| compound | symmetry | case | theory | remark | result | expt. |
|---|---|---|---|---|---|---|
| hexagonal LuO3Y | P63/mmc, no. 194 | - | hybrid DFT (HSE06) | - | computed electronic band gap 4.81 eV | - |
| orthorhombic Ag9Au17Bi | Imm2, no. 44 | - | DFT-PBEsol | - | incompressibility 147 GPa | - |
| tetragonal B2Co9Ge4 | I-42m, no. 121 | - | DFT (r2SCAN) | - | E_f -0.11 eV per atom | - |
| monoclinic In3S6Y | P21/m, no. 11 | - | DFT (r2SCAN) | - | incompressibility 71 GPa | - |
| monoclinic Ba2CoO4 | P21/c, no. 14 | - | r2SCAN+U | - | atomic volume 17.0 Å³/atom | volume 16.64 Å³/atom (293 K, diffraction) |
| tetragonal Co2IrPd6Pt | P4/mmm, no. 123 | - | DFT (r2SCAN) | - | modulus of rigidity (G) 75 GPa; modulus of elasticity 201 GPa | - |
| monoclinic Ag2CsPaTe4 | C2/m, no. 12 | - | hybrid DFT (HSE06) | - | computed electronic band gap 1.28 eV | - |
| monoclinic LiO6Pr2Ta | P21/c, no. 14 | point defect H_{i} | DFT (r2SCAN) | 4f moments left out | binding energy of a single interstitial H atom -2.07 eV; volume change on inserting one H atom 5.4 Å3; change in total magnetic moment of the cell on adding one H atom 1 μB | - |
| monoclinic Ca2Li4MgN6Si2 | C2/m, no. 12 | - | hybrid DFT (HSE06) | - | computed minimum direct band gap 4.63 eV | - |
| ThS2 | P-3m1 | - | r2SCAN+rVV10 | - | magnetic moment per atom 0.00 μB/atom | - |
| cubic Co7Sn4Zr4 | P-43m, no. 215 | - | DFT (r2SCAN) | - | volumetric mass density 8.61 g/cm^3; energy relative to the most stable decomposition products 19 meV/atom; atomization energy per atom 4.98 eV per atom; electronic density of states at the Fermi level N(EF) 0.39 per eV per atom | - |
| tetragonal C3Hf2In3O2Sc7Sr2 | P4mm, no. 99 | - | DFT (r2SCAN) | - | atomic volume 19.5 Å³/atom | - |
| Lu3CuSiS7 | P63 | - | DFT (r2SCAN) | - | computed electronic band gap 2.42 eV | - |
| Tc9Al10Ge8 | I4mm | - | DFT (r2SCAN) | - | atomic volume 14.1 Å³/atom | - |
| Hf8Si8PSe3S4 | P4mm | - | DFT (r2SCAN) | - | atomic volume 17.2 Å³/atom | - |
| trigonal Cd3S2Te | P3m1, no. 156 | - | hybrid DFT (HSE06) | - | computed electronic band gap 0.76 eV | - |